Q: What does r²SCAN give for tetragonal Ni<sub>4</sub>Ir [#87]?
A: The magnetic moment is 0.73 μB per atom.

Task: estimate the HSE06 result for rhombohedral Cd<sub>3</sub>CoMg<sub>2</sub> [#166].
Answer: magnetic moment 0.31 μB per atom

Task: estimate the HSE06 result for tetragonal PtCo<sub>2</sub>Ti [#123] (remark: doubtful).
Answer: magnetic moment 0.48 μB per atom

Q: What does LDA give for tetragonal GaCo<sub>3</sub>Sc<sub>2</sub>Zr<sub>2</sub> [#99] (superlattice with a 2 + 2 repeat)?
A: The magnetic moment is 0.11 μB per atom.

Task: estimate the r²SCAN result for ErVS4 [I41/amd].
Answer: magnetic moment 0.50 μB per atom

Task: estimate the r²SCAN result for monoclinic TiCr<sub>2</sub>Se<sub>4</sub> [#12].
Answer: magnetic moment 1.14 μB per atom

Q: What does HSE06 give for KDyO₂ [No. 166]?
A: The magnetic moment is 1.25 μB per atom.

Q: What does LAK give for inverse Heusler GaCoFe<sub>2</sub>?
A: The magnetic moment is 1.76 μB per atom.
When GaCoFe2 (L2_1, Fm-3m) is measured, the saturation moment per atom is 1.27 μB.

Task: estimate the PBEsol result for cubic CoTa [#221] (remark: not the ground state).
Answer: magnetic moment 0.79 μB per atom

Q: What does PBEsol give for tetragonal FeAlAgCuS<sub>4</sub> [#82] (superlattice with a 1 + 1 repeat) (remark: not the ground state)?
A: The magnetic moment is 0.56 μB per atom.

Q: What does PBEsol give for trigonal RuCoFeGe [#156] (superlattice with a 3 + 3 repeat)?
A: The magnetic moment is 1.18 μB per atom.
As measured, RuCoFeGe (F-43m) has a saturation moment per atom of 1.25 μB (5 K, isothermal magnetisation).

Q: What does PBEsol give for tetragonal Ni<sub>6</sub>PtMn [#123] (superlattice with a 2 + 2 repeat)?
A: The magnetic moment is 0.86 μB per atom.